La2PdSe4 (P21/c) was studied in r²SCAN+rVV10, where its formation enthalpy equals -1.77 eV/atom.

Within GGA-PBEsol, monoclinic PmLuO3 (Cm, No. 8) is found to have a D_calc of 8.78 g/cm3.

Ca3PdIn3Ga2 (P-62m) was studied in r²SCAN, where its net spin moment equals 0.00 Bohr magnetons per atom.

Within r²SCAN+U, monoclinic KFe(SeO4)2 (C2/m, No. 12) is found to have a D_calc of 3.51 g/cm3.

Within r²SCAN+rVV10, rhombohedral Hg2Au3Sc3S8 (R-3m, No. 166) is found to have a volume of 23.4 Å³/atom.

tetragonal ThOS (P4/nmm, No. 129) was studied in HSE, where its computed minimum vertical gap between the valence and conduction bands equals 2.02 eV. Experiment gives ThOS (P4/nmm) an optical gap of 2.22 eV (at an unstated temperature, by optical absorption, on a single crystal).

Within GGA-PBE, Ag3NdTe3 (R-3) (no spin) is found to have a D_calc of 6.98 g/cm3.

hexagonal CsFeF4 (P-62m, No. 189) was studied in r²SCAN, where its volume equals 17.5 Å³/atom.

Within r²SCAN+rVV10, monoclinic Cr5S3Cl4 (Cm, No. 8) is found to have a net spin moment of 0.00 Bohr magnetons per atom.

Within r²SCAN, tetragonal UAu4Al4 (I4/mmm, No. 139) is found to have a largest site-resolved magnetic moment of 2.66 μB, a magnetisation μ0M of 0.00 T, a Fermi-level spin polarization magnitude of 0.0 % and an energy change from FM to the most stable non-FM ordering of -4 meV per magnetic atom.

CdCl2-type NiCl2 was studied in r²SCAN+rVV10, where its D_calc equals 3.35 g/cm3, its E_compound − E_competing phases equals 17 meV atom⁻¹ and its crystal binding energy relative to isolated atoms equals 3.62 eV/atom. In experiments on NiCl2 (R-3m), the density is 3.54 g/cm³ and the cohesive energy is 3.37 eV per atom (heats of formation).

Within r²SCAN+rVV10, orthorhombic La4BiO4I (Cmmm, No. 65) is found to have a volume of 22.7 Å³/atom.